Crystal	Symmetry	Case	Functional	Cell volume per atom [Å^3/atom]	lab value
Ni5S8	C2/m	-	DFT-PBE	15.5	-
TiTaAl6	Cmmm	+1.5% biaxial strain in the (010) plane	DFT-r2SCAN	16.0	-
Hf2Ti2AlN3	P63/mmc	-1% biaxial strain in the (0001) plane	PET-MAD-S 1.6 (machine-learned potential)	12.3	-
Sn2STe	P4/mmm	-	DFT-r2SCAN	28.7	-
rhombohedral ordered Cd0.8Hg0.2Te	R3m, rhombohedral	(0001)-plane biaxial strain: +1.6%	PET-OMat-S (machine-learned potential)	37.3	-
monoclinic ordered GeS0.25Te0.75	Pm, monoclinic	+2% axial strain in the [001] direction	rev-vdW-DF2	26.8	-
monoclinic Pd3Cd3Sb2	Pm, monoclinic	-	DFT (LDA)	18.7	-
rhombohedral Mg3CdSnSiO8	R3m, rhombohedral	-	MACE-MPA-0 (machine-learned potential)	11.5	-
wurtzite AlAs	P63mc	-	DFT-PBE	23.5	AlAs (F-43m): volume = 22.67 Å³/atom (diffraction)
trigonal Co3PdFe2	P3m1, trigonal	-	MACE-MPA-0 (machine-learned potential)	12.3	-
tetragonal Ruddlesden-Popper Sr3Hf2O7	I4/mmm	-	DFT-PBE	15.0	-
orthorhombic VPt2Si3	Pmc2_1, orthorhombic	-	PET-OMat-S (machine-learned potential)	14.5	-
trigonal ScLuTi2O6	P-3m1, trigonal	(10-10)-plane biaxial strain: +1.6%	DFT-PBE	12.3	-
Li4Ag2ZnSn	R3m	-	MACE-MPA-0 (machine-learned potential)	16.9	-
AlB3As4	Imm2	at 3 GPa	DFT (LDA)	14.9	-
FeSn2	I4/mcm	spins ferromagnetic	DFT-PBEsol	18.1	FeSn2 (I4/mcm): volume = 18.97 Å³/atom (diffraction)
rhombohedral Li4TaBiV2O12	R3, rhombohedral	(0001)-plane biaxial strain: +0.8%	MACE-MPA-0 (machine-learned potential)	10.7	-
trigonal In3P2As	P3m1, trigonal	-	GFN1-xTB (tight binding)	27.0	-
ZrHfS4	P-6m2	-	PBE+D3(BJ)	21.5	-
hexagonal Fe6PtNi	P-6m2, hexagonal	-	MACE-MPA-0 (machine-learned potential)	12.5	-
R-Nb2O5	-	-	DFT-PBEsol	13.9	volume = 14.64 Å³/atom (diffraction)
orthorhombic ZrV4N5	Immm, orthorhombic	-1.2% axial strain in the [100] direction	DFT-r2SCAN	9.4	-
C54 TiSi2	Fddd, orthorhombic	-	SevenNet-0 (machine-learned potential)	14.2	volume = 14.14 Å³/atom (diffraction)
HfSiO4	P2	-	DFT-r2SCAN	18.4	HfSiO4 (I41/amd): volume = 10.73 Å³/atom (diffraction)